crystal & space group & system & method & remark & result & experiment \\
\hline
NiRu₂ & P3̄m1 & - & DFT (PBEsol) & - & lowest zone-centre optic mode frequency (negative when imaginary) 110.5 cm⁻¹; ρ_ph(300 K) in the ab plane 12.96 uOhm cm; phonon-limited resistivity along the c axis at 300 K 20.10 uOhm cm; λ_ep 0.684; electron mean free path at 300 K 3.502 nm & - \\
Zr2CS MAX phase & P63/mmc & +3% biaxial strain in the (10-10) plane & PET-OMat-S (machine-learned potential) & - & strain energy 27.66 meV atom⁻¹; average of the two in-plane principal stresses (tension taken as positive) 8.814 GPa & - \\
ordered Hg₀.₅Zn₀.₅Se₀.₇₅Te₀.₂₅ & Cm & - & Stillinger-Weber (force field) & - & lowest zone-centre optic mode frequency (negative when imaginary) 54.24 cm⁻¹ & - \\
TiNi₂Sn & Fm3̄m & - & hybrid DFT (HSE06) & - & calculated VBM–CBM gap 0.0 eV & band gap 0 eV (Heusler, a metal, no gap) \\
Rb2Au6SiGe & R3m & - & DFT (PBEsol) & - & max. Γ phonon freq. (computed cell) 316.6 cm⁻¹; E_mix (ref. RbAu₃Si and RbAu₃Ge, both R3m) -1.500 meV atom⁻¹ & - \\
wolframite-type GaTaO4 & P2/c & -1.2% biaxial strain in the (001) plane & DFT (r2SCAN) & - & mean atomic volume 10 Å³ per atom & - \\
Ca₃CdO₄ & Pmmm & - & DD-r2SCANH & - & calculated VBM–CBM gap 4.8 eV & - \\
CoAu3 & R-3m & - & DFT (PBEsol) & - & mean atomic volume 16 Å³ per atom & - \\
ordered ZnSn₀.₅Si₀.₅N₂ & I4̄ & (001)-plane biaxial strain: +1% & DFT (LDA) & - & strain energy 1.655 meV atom⁻¹; average of the two in-plane principal stresses (tension taken as positive) 2.292 GPa & - \\
Ba₃OS₂ & P3̄m1 & - & DFT (PBEsol) & - & lowest zone-centre optic mode frequency (negative when imaginary) 53.83 cm⁻¹; mean electronic dielectric constant ε_∞ 4.984; n_avg (long-wavelength limit, mean over directions) 2.232; birefringence (n_e − n_o) 0.014 & - \\
InGa2P2As & I-4m2 & at 1.5 GPa & PET-MAD-S 1.6 (machine-learned potential) & - & lowest zone-centre optic mode frequency (negative when imaginary) 72.75 cm⁻¹; mean phonon thermal conductivity κ_ph at a temperature of 300 K 32.78 W/mK; in-plane (⊥ c) lattice thermal conductivity at 300 K 35.75 W/mK; Tr(κ_L)/3 at 300 K with zero isotopic mass variance 33.41 W/mK & - \\
LaAgOSe & P4/nmm & - & MACE-MPA-0 (machine-learned potential) & - & K_0 68 GPa & - \\
GaPSiTe & P3m1 & - & r2SCAN+rVV10 & - & enthalpy of formation -0.1 eV/atom & - \\
Sr₃Ag₂Cu₂P₄ & P3̄m1 & - & PET-OMat-S (machine-learned potential) & - & enthalpy of formation -0.6 eV/atom & - \\
Cs₂Na₂OAt₂ & I4/mmm & - & SG4 & - & calculated smallest valence-to-conduction band gap at the same k-point 1.240 eV & - \\
CsTlO2 & R-3m & -0.75% biaxial strain in the (0001) plane & DFT (r2SCAN) & - & static dielectric constant κ 16 & - \\
ordered Zn₀.₂₅Cd₀.₇₅S₀.₂₅Se₀.₅Te₀.₂₅ & Cm & +1% axial strain in the [010] direction & DFT (PBEsol) & - & lowest zone-centre optic mode frequency (negative when imaginary) 31.89 cm⁻¹ & - \\
orthorhombic copper germanate & - & (001)-plane biaxial strain: -1% & r2SCAN+D3(BJ) & not the ground state & mean atomic volume 12 Å³ per atom & unstrained CuGeO3 (Pmma): volume 11.95 Å³/atom (diffraction) \\
ordered AgBr₀.₅I₀.₅ & P4₂cm & - & r2SCAN+D3(BJ) & - & calculated smallest valence-to-conduction band gap at the same k-point 2.294 eV & - \\
CdZrN₂ & R3̄m & - & MVS & doubtful & hole effective mass m_h* harmonically averaged over directions 0.621 m_0 & - \\
LiN₃ (lithium azide) & C2/m & - & mBEEF & - & calculated smallest valence-to-conduction band gap at the same k-point 4.674 eV & - \\
Si2Ge3 & C2/m & - & DFT (PBEsol) & without LO-TO splitting & maximum zone-center phonon frequency (no LO-TO splitting) 476 cm⁻¹ & - \\
CsRb₂MgBr₅ & Immm & (100) plane strained biaxially by +1.5%, remaining dimensions unchanged & DFT (PBEsol) & - & static dielectric constant κ 8 & - \\
Ir₂CuZn₃ & Cmmm & - & DFT (PBEsol) & without LO-TO splitting & maximum zone-center phonon frequency (no LO-TO splitting) 258 cm⁻¹ & - \\
In₂Au₂Pd & P3̄m1 & - & revTPSS & doubtful: it includes the strain energy of another functional's geometry & enthalpy of formation -0.2 eV/atom & - \\
Mo₃S₄SeTe & Cm & at a pressure of 2 GPa & HSE06+D3(BJ) & - & calculated VBM–CBM gap 1.2 eV & - \\
ZrNi₂Cu₃ & P6/mmm & - & DFT (r2SCAN) & - & density 8.447 g/cm³; mean nearest-neighbor separation 2.453 Å; unit-cell parameter a 4.736 Å; lattice parameter c 4.040 Å; average nearest-neighbor distance at the 8-coordinate Cu site 2.404 Å & - \\
Fr₂MnI₂Cl₄ & I4/mmm & (001)-plane biaxial strain: -0.5% & optB88-vdW+U & - & largest local spin magnetic moment μ_spin 3.796 μB & - \\
orthorhombic barium disilicide & Pnma & +1.5% axial strain in the [001] direction & DFT (r2SCAN) & doubtful & mean electronic dielectric constant ε_∞ 10.17; n_avg (long-wavelength limit, mean over directions) 3.188 & - \\
ordered Sc₀.₂₅In₀.₅Al₀.₂₅N & R3m & - & PBEsol on HSE06 bands with spin–orbit coupling & - & directionally averaged electron mobility at 300 K 339.5 cm²/(V s); ab-plane electron mobility μ_e at T = 300 K 336.5 cm²/(V s); c-axis component of the electron mobility tensor at 300 K 345.4 cm²/(V s); p-type carrier mobility at 300 K (orientational average) 49.15 cm²/(V s); μ_h (⊥ c, 300 K) 42.82 cm²/(V s); c-axis hole mobility at 300 K 61.80 cm²/(V s) & - \\
Mn₂FeNi & Pmm2 & at a pressure of 2 GPa & MACE-MPA-0 (machine-learned potential) & - & lowest zone-centre optic mode frequency (negative when imaginary) 128.4 cm⁻¹ & - \\
Rb₂LiAgThO₄ & Cm & - & HSE12 & - & VRH shear modulus G 19.68 GPa; Young's modulus (Voigt–Reuss–Hill average) 51.93 GPa; max. Γ phonon freq. (computed cell) 622.7 cm⁻¹; Poisson's ratio (Hill) 0.319; longitudinal wave speed c_L in a polycrystal 3.503 km/s; polycrystalline transverse sound velocity 1.806 km/s & - \\